With AM05, we obtain for hcp hafnium metal (No. 194) a lattice constant a of 3.159 Å and a lattice constant c of 4.999 Å. In experiments on it, a = 3.194, c = 5.051 Å (hcp (A3)). With r2SCAN+rVV10, we obtain for C14 Al2Hf (No. 194) a lattice constant a of 5.223 Å and a lattice constant c of 8.628 Å. When Al2Hf (P63/mmc) is measured, a = 5.241, c = 8.674 Å (powder X-ray diffraction). Calculations on Fe4LaSb12 (No. 204) with HSE06 yield a lattice constant a of 9.257 Å. Experimentally, it has a = 9.139 Å. With BEEF-vdW, we obtain for Al20LaTi2 (No. 227) a lattice constant a of 14.719 Å. In experiments on it, a = 14.771 Å (298 K, diffraction). With HSE06+D3, we obtain for B2 RhSc (No. 221) a lattice constant a of 3.153 Å. Measurements on it find a = 3.204 Å (CsCl type). With B3LYP, we obtain for TlSe-type thallium indium telluride a lattice constant a of 9.016 Å and a lattice constant c of 7.476 Å. In experiments on it, a = 8.494 Å. Calculations on marcasite chromium diantimonide with AM05 yield a lattice constant a of 5.966 Å, a lattice constant b of 6.789 Å and a lattice constant c of 3.229 Å. Experimentally, it has a = 6.028, b = 6.874, c = 3.272 Å (powder, on the paper's own axes). Calculations on Na2Ti6O13 (disodium hexatitanate) (No. 12) with r2SCAN+D4 yield a lattice constant a of 15.052 Å, a lattice constant b of 3.720 Å, a lattice constant c of 9.186 Å and a cell angle β of 98.85 degrees.